Formula & Symmetry & System & Method & Volume [A^3/atom] & experimental value \\
\hline
Ti2N2O & P-3m1 & - & TM & 10 & - \\
wolframite InTaO4 & P2/c & (010) biaxial strain, ε = -1% & CHGNet 0.3.0+D3(BJ) (machine-learned potential) & 12 & unstrained InTaO4 (P2/c): volume 11.98 Å³/atom (diffraction) \\
rhombohedral Sr3Cr2C8 (strontium chromium carbide) & R-3m & - & r²SCAN & 15 & - \\
Pb2ZnHgTe4 & P2/m & at 4.5 GPa & PET-OMAD-S (machine-learned potential) & 27 & - \\
tetragonal Ga8P2As4BiSb & I-42m & - & PET-OMat-S (machine-learned potential) & 25 & - \\
InGa4P4Sb & Imm2 & +1% biaxial strain in the (001) plane & HSE & 23 & - \\
cubic Mg-Pt-Ni-In compound MgPtNiIn & F-43m & uniaxial strain ∥ [111]: -1% & r²SCAN & 16 & - \\
monoclinic C7H5Bi & Pc & - & r²SCAN+rVV10 & 12 & - \\